GFN1-xTB (tight binding) predicts that substitutional antimony on the niobium site in NbMoS₂Se₂ (P-6m2, No. 187) (1 in 4) has a mean density of states in a window of roughly ±0.4 eV centred on EF of 0.462 states/eV per atom.
PBEsol gives substitutional tungsten on the niobium site in NbV₃O₈ (C2/m, No. 12) (1 in 4) a mean density of states in a window of roughly ±0.4 eV centred on EF of 0.519 states/eV per atom, a spin polarisation in the vicinity of the Fermi level of 76.75 %, a net spin magnetic moment per cell of 16.82 μB and a maximum site-projected spin moment of 1.073 μB.
PBE predicts that AgCuAs₂Te₂ (Pmn2₁, No. 31) has a mean density of states in a window of roughly ±0.4 eV centred on EF of 0.245 states/eV per atom.
PBEsol predicts that TaNbRu6 (P4/mmm) has a mean density of states in a window of roughly ±0.4 eV centred on EF of 1.071 states/eV per atom.
PBE gives TiCo₆Si₅Ge (P-6m2, No. 187) a mean density of states in a window of roughly ±0.4 eV centred on EF of 0.700 states/eV per atom and an alloy formation enthalpy from the P6/mmm parent compounds TiCo₆Ge₆ and TiCo₆Si₆ of 13.08 meV atom⁻¹.
PBEsol gives zirconium disilicide (ZrSi₂) (P2₁/m, No. 11) a mean density of states in a window of roughly ±0.4 eV centred on EF of 0.244 states/eV per atom.
r2SCAN gives substitutional phosphorus on the sulfur site (next to 1 Nb and 2 Zr) in HfZrNbS₆ (Cm, No. 8) (16.7% P) a mean density of states in a window of roughly ±0.4 eV centred on EF of 0.133 states/eV per atom.
GFN1-xTB (tight binding) predicts that As substituting for S (next to 3 Mo) in TiMoS4 (P-6m2) (1 in 16) (remark: doubtful: it relaxed to a cell whose proportions differ from the given one's by over 8%) has a mean density of states in a window of roughly ±0.4 eV centred on EF of 0.660 states/eV per atom.
SCAN predicts that Ag substituting for Pt in Pt (Fm-3m) (1 in 27) has a mean density of states in a window of roughly ±0.4 eV centred on EF of 1.375 states/eV per atom.
LDA gives Mo₃TaS₆Se₂ (P3m1, No. 156) a mean density of states in a window of roughly ±0.4 eV centred on EF of 0.182 states/eV per atom.
rev-vdW-DF2 predicts that WTiO₄ (Imm2, No. 44) has a mean density of states in a window of roughly ±0.4 eV centred on EF of 0.299 states/eV per atom.
PBEsol gives LiMnAs (P4/nmm, No. 129) a mean density of states in a window of roughly ±0.4 eV centred on EF of 0.209 states/eV per atom and a maximum site-projected spin moment of 3.313 μB. In experiments on it, the ordered moment is 3.72 μB (tetragonal, antiferromagnetic, for Mn, 1.6 K, neutron powder diffraction).
LDA predicts that Co3NiSi8 (I4/mmm) has a mean density of states in a window of roughly ±0.4 eV centred on EF of 0.279 states/eV per atom.
r2SCAN predicts that substitutional oxygen on the sulfur site in tetrapalladium sulfide (Pd₄S) (P-42₁c, No. 114) (1 in 8) has a mean density of states in a window of roughly ±0.4 eV centred on EF of 0.590 states/eV per atom.
PBEsol gives ZrN (P63/mmc) a mean density of states in a window of roughly ±0.4 eV centred on EF of 0.290 states/eV per atom.
PBE gives NiAs-type chromium antimonide(11-20) surface (4.0 Å film) a mean density of states in a window of roughly ±0.4 eV centred on EF of 0.525 states/eV per atom, a spin polarisation in the vicinity of the Fermi level of 62.66 % and a maximum site-projected spin moment of 3.213 μB.
r2SCAN predicts that substitutional vanadium on the hafnium site in HfZrTiN₃ (P3m1, No. 156) (1 in 4) has a mean density of states in a window of roughly ±0.4 eV centred on EF of 0.336 states/eV per atom, a spin polarisation in the vicinity of the Fermi level of 3.62 %, a net spin magnetic moment per cell of 1.686 μB and a maximum site-projected spin moment of 1.662 μB.
LDA gives CoAgAl₄ (R-3m, No. 166) a mean density of states in a window of roughly ±0.4 eV centred on EF of 0.491 states/eV per atom.
PBE+rVV10L predicts that substitutional silicon on the aluminum site in Hf₄AlN₃ (P6₃/mmc, No. 194) (25% Si) has a mean density of states in a window of roughly ±0.4 eV centred on EF of 0.270 states/eV per atom.
PBE+D3(BJ) predicts that Ta₂WMoSe₈ (Pmm2, No. 25) (remark: doubtful: the average over energy may be far from the value at the Fermi level itself, and can even change the other way) has a mean density of states in a window of roughly ±0.4 eV centred on EF of 0.469 states/eV per atom.
r2SCAN+rVV10 gives AlB2-type yttrium diboride (P6/mmm, No. 191) a mean density of states in a window of roughly ±0.4 eV centred on EF of 0.289 states/eV per atom.
WC predicts that La10Sn6ICl (P-31m) has a mean density of states in a window of roughly ±0.4 eV centred on EF of 0.836 states/eV per atom.
PBEsol predicts that ordered Sn₀.₇₅Ge₀.₂₅ (Cc, No. 9) has a mean density of states in a window of roughly ±0.4 eV centred on EF of 0.285 states/eV per atom and an enthalpy of mixing ΔH_mix with respect to pure Ia-3 tin and Ia-3 germanium of 9.408 meV atom⁻¹.
r2SCAN predicts that substitutional tantalum on the tungsten site in ZrWMo₂Si₄ (Pmm2, No. 25) (1 in 4) has a mean density of states in a window of roughly ±0.4 eV centred on EF of 0.457 states/eV per atom.